DFT results

HSE06 hybrid DFT run on antimony(III) selenide, 2D sheet finished: electron affinity (EA) = 4.73 eV
DFT (PBE) run on HfSi3O8 [Immm] finished: ρ = 5.835 g/cm3, average nearest-neighbor distance = 1.818 Å, unit-cell parameter a = 5.724 Å, unit cell dimension b = 6.090 Å, length of lattice vector c = 6.379 Å, mean bond length between the Hf site and its 6 nearest neighbours = 2.027 Å
vdW-DF-cx run on cubic titania [Fm-3m] finished: formation energy = -3.11 eV/atom [experimental value: TiO2 (TiO2 type): formation enthalpy = -3.26 eV/atom]
rev-vdW-DF2 run on ZnGeO2 [P4/nmm], in the SnGeO2 lattice finished: electron effective mass = 0.52 mₑ
PBE+D3(BJ) run on antimony selenide iodide [Pnma], ε_[100] = +0.5%, uniaxial finished: unit-cell parameter a = 8.671 Å, unit cell dimension b = 4.108 Å, length of lattice vector c = 10.37 Å, ρ = 5.892 g/cm3, average nearest-neighbor distance = 2.818 Å, minimum first-shell distance around I = 3.151 Å [experimental value: SbSeI (Pnma): a = 8.698, b = 4.127, c = 10.412 Å (structure determination, on the paper's own axes); unstrained SbSeI (Pnma): density = 5.8 g/cm³ (single crystal)]
TPSS run on SnLiSr [P6_3/mmc], under biaxial strain of +1% in the (0001) plane finished: cell volume per atom = 29.1 Å³/atom
PET-OMAD-S (machine-learned potential) run on ordered Sn0.5Ge0.5 [Imm2] finished: cell volume per atom = 28.6 Å³/atom
DFT (PBEsol) run on A15 SnTa3, under biaxial strain of -1.2% in the (001) plane finished: ρ = 15.27 g/cm3, average nearest-neighbor distance = 2.677 Å, minimum first-shell distance around Ta = 2.568 Å, maximum first-shell Ta–neighbour separation r_max = 3.247 Å, strain perpendicular to the (001) plane = 1.083 %
PBE+D3(BJ) run on Au5Sb [R32], under biaxial strain of -1.6% in the (0001) plane finished: DOS near EF (about ±0.2 eV) = 0.356 states/eV per atom
DFT (PBEsol) run on yttrium trialuminide [Pm-3m], in the YPt3 lattice finished: DOS near EF (about ±0.2 eV) = 0.255 states/eV per atom, ⟨vF⟩ = 9.153 10⁵ m/s, polycrystalline shear modulus in the Voigt-Reuss-Hill approximation = 92.90 GPa, polycrystalline Young's modulus (Hill) = 224.4 GPa, C11 = 239.8 GPa, C12 = 71.90 GPa
PET-OMat-S (machine-learned potential) run on InGa5As6 [P3m1] finished: C44 = 30.51 GPa, νH = 0.247, empirically predicted hardness HV = 5.148 GPa, longitudinal wave velocity of the polycrystalline aggregate = 4.465 km/s, transverse acoustic velocity vT in polycrystalline form = 2.587 km/s, Debye characteristic temperature from elastic data = 293.1 K
B3LYP run on B20 cobalt monosilicide [P2_13], ε_[001] = -3%, uniaxial (remark: doubtful: the step to a band edge, which was taken from another method's bands, may not hold here) finished: calculated band gap = 0.62 eV
r²SCAN+SOC run on Pb3Sn [P3m1] finished: ⟨vF⟩ = 4.292 10⁵ m/s
GW (G0W0 from PBE) run on calcium acetylide-I [I4/mmm] finished: calculated band gap = 3.20 eV
r2SCAN meta-GGA run on ordered CuIn0.5Al0.5O2 [P-31m] (remark: doubtful: it includes the strain energy of another functional's geometry) finished: energy difference ΔE with respect to the P-3m1 ordered configuration = -59.25 meV per atom
rev-vdW-DF2 run on ordered Sn0.5Ge0.5S [Pmn2_1] finished: cell volume per atom = 22.7 Å³/atom